{"formula": "gillespite (FeBaSi4O10)", "xc": "PBE0", "E_f [eV atom⁻¹]": -2.84}
{"formula": "N6H24Sb4S3O12F12", "sg": "P3", "xc": "RPBE", "remark": "it relaxed far from the starting structure; of the electrons alone, at long wavelengths", "refractive index n": 1.52, "n_max − n_min": 0.0131}
{"formula": "TiS3", "sg": "P21/m", "case": "on the r2SCAN+rVV10 structure", "xc": "DD-RSH-CAM", "calculated minimum direct energy gap [eV]": 1.20, "measured": "band gap 1.3 eV"}
{"formula": "KSb", "sg": "P21/c", "xc": "r2SCAN", "E_f [eV atom⁻¹]": -0.58, "measured": "formation enthalpy -83 kJ/mol (298 K, thermochemical tables)"}
{"formula": "ZnO", "xc": "r2SCAN", "remark": "the highest polar mode's", "zone-centre transverse optical phonon frequency [cm-1]": 398, "measured": "zone-centre TO phonon 410 cm⁻¹ (wurtzite, 298 K, E1, Raman spectroscopy)"}
{"formula": "Sn2BaS5", "sg": "Pccn", "xc": "r²SCAN+rVV10, corrected for spin-orbit coupling", "E_f [eV atom⁻¹]": -1.04}
{"formula": "orthorhombic I", "xc": "PBEsol", "lattice parameter along the a axis [Å]": 7.512, "b lattice parameter [Å]": 4.396, "cell parameter along the c axis [Å]": 9.626, "measured": "a = 7.159, b = 4.691, c = 9.801 Å (100 K, diffraction, on the paper's own axes)"}
{"formula": "InNd4SbS9", "sg": "P43212", "xc": "rVV10", "lattice parameter along the a axis [Å]": 10.242, "cell parameter along the c axis [Å]": 28.272, "measured": "a = 10.072, c = 27.829 Å (293 K, diffraction)"}
{"formula": "tetragonal BiOBr", "xc": "PBE0", "remark": "the highest polar mode's", "zone-centre transverse optical phonon frequency [cm-1]": 501}
{"formula": "half-Heusler HfPdSn", "sg": "F-43m", "xc": "PBE+D3", "volume [Å^3/atom]": 20.9, "measured": "volume 20.83 Å³/atom (diffraction)"}
{"formula": "Ca2Ta2O7", "sg": "C2", "xc": "PBE", "E_f [eV atom⁻¹]": -3.04}
{"formula": "ZnCu2SiS4", "sg": "Pmn21", "xc": "r²SCAN-L", "calculated band-gap energy [eV]": 1.56, "measured": "band gap 3.04 eV (orthorhombic, wurtzite-derived)"}